Calculated properties

CaDyReH6 (F-43m) by PBEsol, quasi-harmonic to first order => mean linear thermal expansion at 300 K by PBEsol 15.8 10⁻⁶/K, mean Grüneisen parameter at 300 K by PBEsol 1.69
Li₂OsSi (P4/nmm) by r2SCAN => density 7.38 g/cm³, energy above competing phases -47 meV/atom, cohesive energy 4.29 eV/atom, states at Fermi level 0.31 per eV per atom
NbOBr₂ (Cm), gap: HSE06, wavelength: 589, thickness: 500 by r²SCAN with independent particles and HSE06's gap, where absorption reaches 1 per μm (remark: by direct transitions alone, 0.76 eV above the indirect gap) => photon energy at which absorption reaches 1 per μm 2.59 eV
Bi₂CdZnO₆ (R3) by vdW-DF3-opt2 => volume 13.8 Å³ per atom
BiPtS (P213) by PBEsol => coherence length without defects 196 nm, product of λ and the phonons' mean square energy 195 meV², spread of the superconducting gap over the Fermi surface 43 %, London penetration depth without defects 81 nm, logarithmic mean energy of the phonons that couple 12.5 meV
Ni2AlSi3 (C2221) by r2SCAN => density 4.90 g/cm³, cohesive energy 4.90 eV/atom, states at Fermi level 0.16 per eV per atom
K₂Ag₃BH₄ (P3̄) by r²SCAN+rVV10 => magnetic moment 0.00 μB per atom
Ti2CSb2 (I4/mmm) by r²SCAN+rVV10 => density 5.35 g/cm³, energy above competing phases 531 meV/atom, cohesive energy 4.77 eV/atom, states at Fermi level 0.40 per eV per atom
Cu₂Al₂Si₃P₇ (P1) by r2SCAN => formation energy -0.37 eV per atom
CsPbH (P4/nmm) by r2SCAN => volume 42.3 Å³ per atom
PdAu₃Zn₄ (Im3̄m) by r2SCAN => magnetic moment 0.00 μB per atom
Pa14Ni8Cu42Al (P-6) by r2SCAN => volume 14.8 Å³ per atom
elpasolite K₂LiAlF₆ by r²SCAN+rVV10 => lowest optical vibration at Γ 130 cm⁻¹, highest vibration at Γ, with the longitudinal shift 661 cm⁻¹
CaPb₄Er₄S₁₁ (C2/m) by PBEsol => density 6.58 g/cm³
Ti₂MoRh (Fm3̄m) by r2SCAN => magnetic moment 0.00 μB per atom
antifluorite Mg₂Si by HSE06 => formation energy -0.19 eV per atom; vs observed: formation enthalpy = -67 kJ/mol